With rMS-RPBEl, we obtain for BaFe4InO7 (space group F-43m) (remark: not the ground state; doubtful: it includes the strain energy of another functional's geometry) a heat of formation of -1.33 eV per atom.
With r²SCAN, we obtain for Ba2IrPtO6 (space group P-3m1) a volume per atom of 15.3 A^3/atom.
With r2SCAN+D3(BJ), we obtain for Ga2TeS (space group R3m) (uniaxial [1-100] strain of -2%) (remark: doubtful) a hole effective mass m_h* harmonically averaged over directions of 0.277 m0.
With rev-vdW-DF2, we obtain for As2Ga2S3Te3 (space group R3m) (biaxially strained by +1% in the (0001) plane) a strain-induced change in total energy of 1.454 meV/atom and an average in-plane stress (tensile positive) of 0.960 GPa.
With SevenNet-0 (machine-learned potential), we obtain for MgGeTl2In2O8 (space group Cm) a K_0 of 72 GPa.
Calculations on half-Heusler ScNiSb (space group F-43m) with HSE yield a calculated band gap of 0.41 eV. In the lab, ScNiSb (F-43m) shows a band gap of 0.38 eV (Arrhenius fit of resistivity).
Calculations on Cd7HgS7Se (space group R3m) (-1% uniaxial strain along [0001]) with r²SCAN yield a calculated min. direct gap of 0.632 eV.
With r2SCAN+D3(BJ), we obtain for BNH5F (space group Cmc21) an optical transition energy (median) of 13.52 eV.
With AM05, we obtain for UCuP2 (space group I4/mmm) (biaxially strained by +3% in the (001) plane) a DOS within ~0.2 eV of E_F of 1.489 states/eV per atom, a DOS spin polarization near E_F of 64.20 % and a maximum local spin moment of 1.355 Bohr magnetons.
Calculations on Ba2AgLiTe2F2 (space group P-4m2) with G0W0+BSE yield an optical transition energy (median) of 6.090 eV.
Calculations on MoRuGe (space group P-6m2) with r2SCAN+rVV10 yield a DOS within ~0.2 eV of E_F of 0.327 states/eV per atom and an avg. Fermi velocity v_F of 5.696 10⁵ m/s.
With HSE, we obtain for CoPd4Ni2Cu (space group P4mm) (biaxially strained by +2% in the (001) plane) (remark: doubtful: it relaxed to a cell whose proportions differ from the given one's by over 8%) a net magnetization of 0.71 μ_B/atom.
Calculations on TiSiO4 (titanium orthosilicate) (space group I41/a) (uniaxial strain ∥ [110]: +4.5%, transverse dimensions constant) with MACE-MPA-0 (machine-learned potential) yield a strain-induced change in total energy of 20.77 meV/atom and a uniaxial stress (tension positive) of 15.27 GPa.
Calculations on YAlO2S (space group P4mm) (-3.6% biaxial strain in the (001) plane) with GGA-PBEsol yield an optical transition energy (median) of 7.730 eV, a strain-induced change in total energy of 40.41 meV/atom and an average in-plane stress (tensile positive) of -13.00 GPa.
Calculations on Sr2FeCrSe6 (space group Fm-3m) (under an applied pressure of 2 GPa) with LAK yield a DOS within ~0.2 eV of E_F of 0.521 states/eV per atom, a DOS spin polarization near E_F of 32.66 % and a maximum local spin moment of 3.391 Bohr magnetons.
Calculations on SnPtTe4 (space group Imma) with PET-OMat-S (machine-learned potential) (remark: without LO-TO splitting) yield an ω_max(Γ) of 169 cm-1.